Computed values

DFT (PBEsol) gives EuLaP2O8 in I-4m2 (-1% biaxial strain in the (110) plane) an a-axis length of 7.138 Å, a lattice constant c of 6.153 Å, a density of 5.095 g/cm^3, a ⟨dNN⟩ of 1.694 Å, a minimum distance from O to its nearest neighbors of 1.548 Å and a largest O–ligand distance in the first coordination shell of 1.552 Å.
DFT (PBE) predicts that CuNiPtMo9 in P4mm has a density of states within about 0.4 eV of the Fermi energy of 0.761 states/eV per atom.
DFT (PBEsol) gives scheelite CeGeO4 a theoretical direct gap Eg,dir of 1.692 eV.
DFT (PBE) predicts that MgSnCd2O4 in P4mm (at 2.5 GPa) has a mean atomic volume of 14.4 Å^3/atom.
PET-MAD-S 1.6 (machine-learned potential) predicts that Nb3Hf2N5 in R-3m (remark: without LO-TO splitting) has a highest Γ-point phonon frequency of 555 cm-1.
r2SCAN+D4 gives AlB3N4 in Imm2 (at 8 GPa) a theoretical direct gap Eg,dir of 2.838 eV.
SCAN gives TaGe in F-43m (remark: without LO-TO splitting) a highest Γ-point phonon frequency of 250 cm-1.
GFN1-xTB (tight binding) gives Ge7Si3 in Imm2 a mean atomic volume of 23.6 Å^3/atom.
SevenNet-0 (machine-learned potential) gives a sheet of TiO2 a lowest zone-center optical phonon frequency (negative if imaginary) of 72.92 cm-1.
DFT (PBEsol) predicts that VMoC2 in P-3m1 has a density of states within about 0.2 eV of the Fermi energy of 0.722 states/eV per atom and a Fermi velocity averaged over the Fermi surface of 3.125 10⁵ m/s.
DFT (PBEsol) gives Cd5MgS6 in P31m (+3% uniaxial strain along [0001]) a mean atomic volume of 24.7 Å^3/atom.
DFT (PBEsol) predicts that CaCu5-type Cu5Y in P6/mmm (on the lattice of CaCu5) has a ⟨dNN⟩ of 2.538 Å and an Y-site bond length averaged over the 18 nearest neighbours of 3.107 Å.
DFT (PBE) predicts that AgCd2CCl in P4/mmm has an effective mass of electrons of 0.17 m0.
DFT (PBE) gives TiZrSi2 in Pmn21 (-0.8% biaxial strain in the (001) plane) an a-axis length of 3.698 Å, a cell parameter along the b axis of 6.717 Å, a lattice constant c of 5.204 Å, a density of 5.016 g/cm^3, a ⟨dNN⟩ of 2.535 Å and a minimum distance from Zr to its nearest neighbors of 2.706 Å.
DFT-LDA predicts that TaTiSi4 in P21/m (-0.5% biaxial strain in the (001) plane) has an a-axis length of 6.957 Å, a cell parameter along the b axis of 3.539 Å, a lattice constant c of 7.045 Å, a density of 6.746 g/cm^3, a ⟨dNN⟩ of 2.482 Å and a minimum distance from Ta to its nearest neighbors of 2.596 Å.
r2SCAN+D3(BJ) predicts that MoSe2 in P21/m has a Se-site bond length averaged over the 3 nearest neighbours of 2.561 Å.
PBE+D3(BJ) gives ScTe2Sb3Se in R3m (on the lattice of ScTe2Bi3Se) a density of states within about 0.2 eV of the Fermi energy of 0.585 states/eV per atom.
PET-MAD-S 1.6 (machine-learned potential) predicts that Zn2SnS3 in I4/mmm has a formation energy of -0.53 eV atom⁻¹.
DFT (PBE) gives Zn4CdS4Te in R3m (-2% biaxial strain in the (0001) plane) an ε⊥ (normal to the (0001) plane) of 1.286 %.
DFT-LDA gives ZrAl2BaO6 in R32 an effective mass of electrons of 0.84 m0.
PET-OMat-S (machine-learned potential) predicts that CuNi7C2 in P4/mmm has a mean atomic volume of 10.4 Å^3/atom.
DFT (PBEsol) gives HFeS2 in Cmcm (at 12 GPa) (remark: doubtful) a theoretical band gap of 0.00 eV.
GFN1-xTB (tight binding) predicts that Ga3AlP4 in R3m (at 3 GPa) has a mean atomic volume of 21.3 Å^3/atom.
DFT-LDA predicts that W3Ta in Pm-3n (+1% biaxial strain in the (110) plane) has a mean atomic volume of 16.3 Å^3/atom.
DFT (PBEsol) predicts that BiNb6Sb in Pm-3 (-1.5% biaxial strain in the (001) plane) has a mean atomic volume of 17.9 Å^3/atom.
r2SCAN+rVV10 gives hexagonal Ge2Sb2Te5 a theoretical band gap of 0.33 eV. Experiment gives it an optical gap of 0.5 eV (hexagonal).
DFT (PBE) predicts that rock-salt ScN in Fm-3m (+3% biaxial strain in the (001) plane) (remark: without LO-TO splitting) has a highest Γ-point phonon frequency of 337 cm-1. In experiments on ScN (Fm-3m), the highest zone-centre phonon is 340.7 cm⁻¹ (film, spectroscopic ellipsometry).
PET-OMAD-S+D3(BJ) (machine-learned potential) gives Al2GaSb3 in P3m1 a mean atomic volume of 28.0 Å^3/atom.
DFT (PBEsol) gives GaAl4As4Bi in R3m a lowest zone-center optical phonon frequency (negative if imaginary) of 29.80 cm-1.
r2SCAN meta-GGA predicts that Si2GeO6 in C222 (+1% biaxial strain in the (010) plane) has an E(ε) − E(0) of 1.523 meV atom⁻¹ and a mean biaxial stress (tension positive) of 1.885 GPa.
DFT (PBEsol) gives AuTe2I in Pmma (-3% biaxial strain in the (001) plane) an E(ε) − E(0) of 10.76 meV atom⁻¹ and a mean biaxial stress (tension positive) of -1.883 GPa.
HSE06@PBE predicts that wurtzite ZnS (-3.6% biaxial strain in the (11-20) plane) has a theoretical band gap of 3.35 eV. In experiments on unstrained ZnS (2H, P63mc), the band gap is 3.91 eV (2 K, gap at Gamma).